Crystal  Space group  Case  Functional  Result  experimental value
CaSnO3  Pnma  -  PBE+D3  volume 12.5 Å³ per atom  volume = 12.42 Å³/atom (diffraction)
YSAG (Al3O12Sc2Y3)  -  -  BLYP  volume 12.3 Å³ per atom  volume = 11.55 Å³/atom (diffraction)
tetragonal Fe2B  I4/mcm  -  HSE06+D3  lattice constant a 5.062 Å; lattice constant c 4.265 Å  a = 5.109, c = 4.249 Å (tetragonal I4/mcm, 0 K)
As2In2Sr  #194  -  r2SCAN+D4  volume 28.2 Å³ per atom  -
rhombohedral AgO3Ta  #161  structure from r2SCAN relaxation  CAM-B3LYP  theoretical band gap 6.53 eV  -
O21Se6Sr4V2  #43  -  vdW-DF3-opt2  theoretical least direct gap 2.62 eV  band gap = 2.66 eV (powder, UV-vis diffuse reflectance)
Rb2CO3  P21/c  -  vdW-DF3-opt2  formation energy -1.89 eV per atom  formation enthalpy = -273.22 kcal/mol (298 K)
Cr2O8Sr3  #166  -  revPBE+D3  volume 14.0 Å³ per atom  volume = 13.89 Å³/atom (diffraction)
AlB2-type B2Hf  -  -  MS2  elastic constant C33 461 GPa; elastic constant C44 279 GPa; elastic constant C66 287 GPa  -
Cu3SbSe4  #121  -  RPBE  theoretical band gap 0.00 eV  band gap = 0.31 eV
inverse spinel CoFe2O4  #74  -  PBE  net magnetic moment 0.43 μB per atom  CoFe2O4 (spinel, Fd-3m): saturation moment per atom = 0.529 μB (0 K)
CrF2  #14  -  BLYP  theoretical least direct gap 1.62 eV  -
scheelite-type NaIO4  I41/a  -  r2SCAN+rVV10  cohesive energy 3.08 eV per atom  -
rock-salt EuO  -  -  HSE06  spin moment of Eu 6.78 μB  ordered moment = 6.9 μB (rock salt, for Eu)
LiNZn  #216  -  AM05  lattice constant a 4.856 Å  a = 4.877 Å (fluorite type)
B3Ba5FO9  #62  -  AM05  theoretical least direct gap 4.19 eV  optical gap = 5.42 eV (orthorhombic, Sr5(BO3)3F type, single crystal, 80 K, optical absorption)